[r2SCAN] TaMoN2 in No. 156, -1% uniaxial strain along [0001]: volume = 10 Å³/atom
[r2SCAN+D3(BJ)] ordered SnSe1.25S0.75 in No. 8, +1% uniaxial strain along [100] (remark: doubtful): hole mass (harmonic mean over directions) = 0.725 m_e
[PBEsol] D022 titanium trialuminide: density = 3.427 g/cm³, mean distance to the nearest neighbour = 2.700 Å, lattice constant a = 3.819 Å, lattice constant c = 8.561 Å, mean distance from the Ti site to its 12 nearest neighbours = 2.812 Å; vs measured: density = 3.369 g/cm³ (D0_22), a = 3.854, c = 8.584 Å (diffraction)
[r2SCAN] Ge2Au2Te5 in No. 156, P3m1 order with 14% unlike pairs (remark: doubtful: it includes the strain energy of another functional's geometry): formation energy = 0.0 eV/atom
[PBE] ZrCoAs in No. 131: volume = 17 Å³/atom
[PET-OMat-S (machine-learned potential)] Sr2HfMnO6 in No. 87 (remark: without LO-TO splitting): highest zone-center phonon frequency = 772 cm-1
[SCAN] NbMo3O8 in No. 12: theoretical band gap = 0.0 eV
[r2SCAN] half-Heusler MnPdSb: bulk modulus = 103 GPa